{"compound": "IrYB₄", "space_group": "Cmmm", "method": "DFT (r2SCAN)", "cell volume per atom [A^3/atom]": 10.2}
{"compound": "InAg₂Te₃", "space_group": "Cc", "method": "r²SCAN+rVV10", "cell volume per atom [A^3/atom]": 32.3}
{"compound": "YCu2PuO2S2", "space_group": "P4mm", "method": "DFT (r2SCAN)", "cell volume per atom [A^3/atom]": 15.5}
{"compound": "Ti4GaSi", "space_group": "P4/mcc", "method": "DFT (r2SCAN)", "cell volume per atom [A^3/atom]": 15.9}
{"compound": "PuCaCl₆", "space_group": "R-3", "method": "r²SCAN+U", "cell volume per atom [A^3/atom]": 29.2}
{"compound": "TiMgI₄", "space_group": "P2/m", "method": "r²SCAN+U+rVV10", "cell volume per atom [A^3/atom]": 34.6}
{"compound": "TmTbS₄", "space_group": "Cm", "method": "DFT (r2SCAN)", "cell volume per atom [A^3/atom]": 22.5}
{"compound": "Pu₃NaK₄O₁₂", "space_group": "Im-3m", "method": "DFT (r2SCAN)", "cell volume per atom [A^3/atom]": 15.5}
{"compound": "Al₇Ag₂Gd₃", "space_group": "R-3m", "method": "DFT (r2SCAN)", "cell volume per atom [A^3/atom]": 19.6, "experimental value": "volume = 19.67 Å³/atom (diffraction)"}
{"compound": "HfBaN₂", "space_group": "I-42d", "method": "DFT (r2SCAN)", "cell volume per atom [A^3/atom]": 19.1}
{"compound": "Ga₃Ag₃SiSe₈", "space_group": "P-4", "method": "r²SCAN+rVV10", "cell volume per atom [A^3/atom]": 24.7}
{"compound": "MnGdKS₃", "space_group": "Cmcm", "method": "r²SCAN+rVV10", "cell volume per atom [A^3/atom]": 24.9}
{"compound": "Au8In2Sb", "space_group": "P-1", "method": "DFT (r2SCAN)", "cell volume per atom [A^3/atom]": 20.5}
{"compound": "YAgTe2", "space_group": "P3m1", "method": "r²SCAN+rVV10", "cell volume per atom [A^3/atom]": 31.3}
{"compound": "UZn₂KCl₈", "space_group": "R-3", "method": "r²SCAN+U", "cell volume per atom [A^3/atom]": 28.1}
{"compound": "GaCu₂Mg", "space_group": "Fm-3m", "method": "DFT (r2SCAN)", "cell volume per atom [A^3/atom]": 13.7}